First-principles data

[PBEsol] WAs (Cmcm): volume = 16 Å³ per atom
[LDA] Cd2BiSbO6 (R-3): volume = 13 Å³ per atom
[r²SCAN] HfCrAl6 (P4/mmm), spins parallel (remark: doubtful): volume = 16 Å³ per atom
[rev-vdW-DF2] Sn2MnTe4 (R-3m): volume = 30 Å³ per atom
[PBEsol] Pb4BiSbBr2 (P2/m): volume = 33 Å³ per atom
[SevenNet-l3i5 (machine-learned potential)] Pt2AuCu2Pd3 (C2/m), +2.4% strain applied along the [010] axis: volume = 15 Å³ per atom
[r2SCAN+D3(BJ)] ScIn2Se4 (R-3m): volume = 27 Å³ per atom
[HSE06+D3(BJ)] TiZr3S4Se4 (P3m1): volume = 22 Å³ per atom
[HSE12s] RuRhCo2Al4 (I4/mmm): volume = 12 Å³ per atom
[r²SCAN] Zr4PtCu (I422): volume = 20 Å³ per atom
[PBEsol] Ti6Nb3FeIr2 (Cmmm): volume = 15 Å³ per atom
[r2SCAN+D3(BJ)] C18H8N4O2 (C2/m), at 6 GPa: volume = 8 Å³ per atom; vs experimental value: C18H8N4O2 (C2/m) at ambient pressure: volume = 10.04 Å³/atom (296 K, diffraction)
[PET-OMAD-S (machine-learned potential)] Sn7S2Se2Te3 (C2/m), +3% strain applied along the [100] axis: volume = 28 Å³ per atom
[r²SCAN] Ta3W2Mo (Cmmm): volume = 17 Å³ per atom
[r²SCAN] Au6Cu2Zn (Fmmm): volume = 16 Å³ per atom
[MACE-MPA-0 (machine-learned potential)] Cu2CdGeSe2Te2 (C2), -1.6% biaxial strain in the (010) plane: volume = 26 Å³ per atom